With SevenNet-0 (machine-learned potential), we obtain for hexagonal Cs<sub>3</sub>AgTe (space group P6<sub>3</sub>/m) (under uniaxial strain of -1.5% in the [0001] direction, other dimensions fixed) (remark: without LO-TO splitting) a highest zone-center phonon of 197 cm-1.

Calculations on orthorhombic thiophosphoryl trifluoride (space group Pmn2<sub>1</sub>) (at 1.5 gigapascals) with PBEsol+D3 (remark: without LO-TO splitting) yield a highest zone-center phonon of 921 cm-1.

With r2SCAN, we obtain for hexagonal cobalt carbodiimide (space group P6<sub>3</sub>/mmc) ((0001) plane strained biaxially by -1%) (remark: without LO-TO splitting) a highest zone-center phonon of 1990 cm-1.

With PET-OMat-S (machine-learned potential), we obtain for orthorhombic ordered Sn<sub>0.125</sub>Ge<sub>0.625</sub>Si<sub>0.25</sub> (space group Cmm2) (remark: without LO-TO splitting) a highest zone-center phonon of 363 cm-1.

With PBEsol, we obtain for Mg2Cd3Se5 (space group R-3m) (+3.6% shear strain between [1-100] and [11-20]) (remark: without LO-TO splitting) a highest zone-center phonon of 294 cm-1.

With PBEsol, we obtain for hexagonal YPd<sub>2</sub>Al (space group P6<sub>3</sub>/mmc) (at 9 gigapascals) (remark: without LO-TO splitting) a highest zone-center phonon of 327 cm-1.

Calculations on rhombohedral ThOsH<sub>6</sub> (space group R-3m) with PBEsol0 (remark: without LO-TO splitting) yield a highest zone-center phonon of 2139 cm-1.

With EAM (force field), we obtain for NiCu4 (space group I4/m) (+1.2% biaxial strain in the (001) plane) (remark: without LO-TO splitting) a highest zone-center phonon of 237 cm-1.

With MACE-MPA-0 (machine-learned potential), we obtain for tetragonal CdY<sub>2</sub>Ag (space group P4/mmm) ((001) plane strained biaxially by +1.2%) (remark: without LO-TO splitting) a highest zone-center phonon of 122 cm-1.

Calculations on orthorhombic ordered Sc<sub>0.75</sub>Ga<sub>0.25</sub>N (space group Cmmm) with PET-OMAD-S (machine-learned potential) (remark: without LO-TO splitting) yield a highest zone-center phonon of 673 cm-1.

With PBEsol, we obtain for monoclinic Be<sub>2</sub>Sn<sub>2</sub>P<sub>3</sub>As (space group C2) ((001) plane strained biaxially by +2.4%) (remark: without LO-TO splitting) a highest zone-center phonon of 546 cm-1.

With r2SCAN, we obtain for Ga5As3Se3 (space group Pmm2) (remark: without LO-TO splitting) a highest zone-center phonon of 286 cm-1.

With PBEsol, we obtain for tetragonal Pt2Rb3KH4 (space group P-4m2, #115) (-2.4% uniaxial strain along [100]) (remark: without LO-TO splitting) a highest zone-center phonon of 2009 cm-1.

Calculations on L12 Pt<sub>3</sub>Pd with optB86b-vdW (remark: without LO-TO splitting) yield a highest zone-center phonon of 205 cm-1.

Calculations on cubic ordered Sr<sub>0.25</sub>Ca<sub>0.75</sub>O (space group Pm-3m) with PBEsol+D3(BJ) (remark: without LO-TO splitting) yield a highest zone-center phonon of 409 cm-1.

Calculations on chalcopyrite AgGaSe2 (space group I-42d) (at 3 GPa) with r2SCAN (remark: without LO-TO splitting) yield a highest zone-center phonon of 260 cm-1. As measured, AgGaSe2 (I-42d) at ambient pressure has a highest zone-centre phonon of 252.1 cm⁻¹ (polarised infrared spectroscopy).

Calculations on KNaTiF6 (space group P312) (+2% biaxial strain in the (10-10) plane) with r2SCAN (remark: without LO-TO splitting) yield a highest zone-center phonon of 592 cm-1.

Calculations on cubic germanium diphosphide (space group Pa-3) (at 8 gigapascals) with r2SCAN (remark: without LO-TO splitting) yield a highest zone-center phonon of 514 cm-1.

Calculations on trigonal K<sub>2</sub>GaO<sub>2</sub>F (space group P-3m1) with r2SCAN (remark: without LO-TO splitting) yield a highest zone-center phonon of 543 cm-1.

Calculations on tetragonal Ag<sub>2</sub>CuAsS<sub>4</sub> (space group I-42m) with MACE-MPA-0 (machine-learned potential) (remark: without LO-TO splitting) yield a highest zone-center phonon of 310 cm-1.

With MACE-MPA-0 (machine-learned potential), we obtain for orthorhombic nickel monoboride (space group Cmcm) (uniaxially strained by -3% along [010]) (remark: without LO-TO splitting) a highest zone-center phonon of 721 cm-1.

With PET-OMat-S+D3(BJ) (machine-learned potential), we obtain for trigonal InAl<sub>5</sub>AsSb<sub>5</sub> (space group P3m1) (remark: without LO-TO splitting) a highest zone-center phonon of 360 cm-1.

With PET-OMat-S (machine-learned potential), we obtain for tetragonal CdHg<sub>2</sub>ZnTe<sub>4</sub> (space group P-4m2) ((110) plane strained biaxially by -2%) (remark: without LO-TO splitting) a highest zone-center phonon of 165 cm-1.

With r2SCAN, we obtain for smithsonite (zinc carbonate) (remark: without LO-TO splitting) a highest zone-center phonon of 1417 cm-1. In the lab, ZnCO3 (R-3c) shows a highest zone-centre phonon of 1408 cm⁻¹ (powder, Raman).

Calculations on orthorhombic TaW (space group Cmmm) with PET-OMAD-S (machine-learned potential) (remark: without LO-TO splitting) yield a highest zone-center phonon of 193 cm-1.

Calculations on orthorhombic ordered Zn<sub>0.5</sub>Hg<sub>0.5</sub>S (space group Pmn2<sub>1</sub>) with Stillinger-Weber (force field) (remark: without LO-TO splitting) yield a highest zone-center phonon of 538 cm-1.

With SG4, we obtain for wurtzite beryllia (uniaxially strained by +1% along [1-100]) (remark: without LO-TO splitting) a highest zone-center phonon of 865 cm-1. In the lab, unstrained BeO (bromellite, P63mc) shows a highest zone-centre phonon of 1097 cm⁻¹ (Raman).

With SG4, we obtain for LaPt4Pd (space group P-6m2) (remark: without LO-TO splitting) a highest zone-center phonon of 235 cm-1.

With r2SCAN, we obtain for double perovskite Ba<sub>2</sub>ScNbO<sub>6</sub> (space group Fm-3m) (remark: without LO-TO splitting) a highest zone-center phonon of 794 cm-1.

Calculations on orthorhombic Li<sub>2</sub>H<sub>4</sub>O<sub>2</sub>BrI (space group Pmm2) (uniaxially strained by +1% along [001]) with r²SCAN+D3(BJ) (remark: without LO-TO splitting) yield a highest zone-center phonon of 3594 cm-1.

With PBEsol, we obtain for Cu2MgGeS2Te2 (space group Fmm2) (on the lattice of Cu2CdGeS2Te2) (remark: without LO-TO splitting) a highest zone-center phonon of 305 cm-1.

With PBEsol, we obtain for monoclinic Y<sub>2</sub>Fe<sub>2</sub>CSi<sub>2</sub> (space group C2/m) (at 3 gigapascals) (remark: without LO-TO splitting) a highest zone-center phonon of 892 cm-1.